* Na4Mn4PAs3 (No. 25), ferromagnetic: r2SCAN (remark: doubtful: it includes the strain energy of another functional's geometry) formation energy -0.39 eV/atom
* Ge5C (No. 189), (0001) biaxial strain, ε∥ = +2%, ε⊥ = 0: PET-MAD-S 1.6 (machine-learned potential) energy difference ΔE with respect to the unstrained lattice 9.673 meV per atom, direction-averaged in-plane stress σip (positive for tension) 3.963 GPa
* ScGaAl2N4 (No. 111), shear strain of +2.25% between the [001] and [100] directions: GW (G₀W₀@PBE) calculated VBM–CBM gap 4.14 eV
* ordered MoS1.5Se0.5, atomically thin sheet, -1.5% uniaxial strain along the shortest lattice vector: HSE06@PBE calculated VBM–CBM gap 2.21 eV
* ordered Cd0.5Zn0.5Se (No. 160), (0001) biaxial strain, ε∥ = +3%, ε⊥ = 0: Stillinger-Weber (force field) (remark: without LO-TO splitting) highest optical phonon frequency at Γ 299 1/cm
* Pb2PTaO6 (No. 38): r2SCAN calculated direct band gap 2.054 eV
* ordered Ge0.3Si0.7 (No. 8), ε_[100] = -1.2%, uniaxial: PBE conduction-band effective mass 0.26 m0
* Li2AuBi (F-43m): PBEsol formation energy -0.47 eV/atom
* InGaO3 (No. 148), under biaxial strain of -0.5% in the (0001) plane: PBEsol hole conductivity effective mass (directional harmonic mean) 1.709 m0, energy difference ΔE with respect to the unstrained lattice 0.753 meV per atom, direction-averaged in-plane stress σip (positive for tension) -1.905 GPa
* ZrSiO4 (No. 216): HSE06 calculated VBM–CBM gap 6.39 eV; vs experiment: ZrSiO4 (I41/amd): band gap = 7.1 eV (estimate from synchrotron-excited luminescence spectra)
* ordered IrGe0.5Si0.5 (No. 4), under biaxial strain of -0.75% in the (001) plane: PBE calculated VBM–CBM gap 0.00 eV
* Ba2HfO4 (No. 139), 4 GPa: PBE mean high-frequency relative permittivity 4.390
* Hg2STe (R-3m), on the lattice of Pb2STe: PBE electronic density of states near the Fermi level (within about 0.2 eV) 0.687 states/eV per atom, mean Fermi speed 4.292 10⁵ m/s
* Pt3Se4Te2 (No. 12): PET-MAD-S 1.6 (machine-learned potential) V/N 24.0 Å3/atom
* HfSi2O6 (No. 21), 4 GPa: PBE V/N 16.6 Å3/atom
* ordered Ge0.25Si0.75O2 (No. 47), ε_[001] = -1%, uniaxial: PBE0@PBE calculated direct band gap 6.844 eV